Computed values

| Formula | Symmetry | lab value | Method | Mean atomic volume [A^3/atom] |
|---|---|---|---|---|
| NaCl-type magnesium selenide | - | - | r2SCAN+rVV10 | 20.2 |
| V₂Be₂O₇ | P-1, no. 2 | - | r2SCAN+rVV10 | 9.5 |
| CsV6Sn2Sb4 | C2/m | - | r2SCAN+rVV10 | 23.6 |
| Sr2Al2O5 | Ima2 | - | HSE06 | 12.4 |
| elemental tantalum | I-43m, no. 217 | Ta (P-421m): volume 18.34 Å³/atom (diffraction) | r²SCAN | 18.5 |
| CuRbSiS₃ | C2/c, no. 15 | - | r2SCAN+rVV10 | 22.2 |
| Al₃ScC₃ | P6₃/mmc, no. 194 | volume 11.68 Å³/atom (diffraction) | r2SCANh | 11.5 |
| Cs2KLuH6 | Fm-3m | - | r²SCAN | 21.4 |
| Ag7MnGaSn3Te4Se8 | P1 | - | r2SCAN+rVV10 | 28.0 |
| Ag2MnTeO6 | P-31c | - | r2SCAN+U+rVV10 | 12.6 |
| InMgSbTe | P4₂/m, no. 84 | - | r2SCAN+rVV10 | 35.5 |
| PrC₁₂Br₂ | Pmm2, no. 25 | - | r2SCAN+rVV10 | 14.2 |